Simulation summary

Crystal & Symmetry & Case & Functional & Result & lab value \\
\hline
C$_8$H$_{10}$ClN$_3$O & P-1 & at 1.5 GPa & BEEF-vdW & atomic volume 10.0 Å³/atom & C8H10ClN3O (P-1) at ambient pressure: volume 10.06 Å³/atom (150 K, diffraction) \\
PbSi$_3$ & P-4m2 & - & DFT-PBEsol & elastic stiffness c33 105.2 GPa; elastic stiffness c44 46.30 GPa; Poisson's ratio (Voigt–Reuss–Hill average) 0.265; polycrystalline longitudinal sound velocity 4.840 km/s; transverse acoustic velocity v$_T$ in polycrystalline form 2.735 km/s; Debye temperature from elastic constants 313.4 K & - \\
Al$_2$GeS & I-42d & - & MACE-MPA-0 (machine-learned potential) & lowest zone-center optical phonon frequency (negative if imaginary) 89.27 cm-1 & - \\
Cd$_2$Zn$_3$Se$_3$Te$_2$ & R3m & at 2 GPa & SOGGA & atomic volume 25.7 Å³/atom & - \\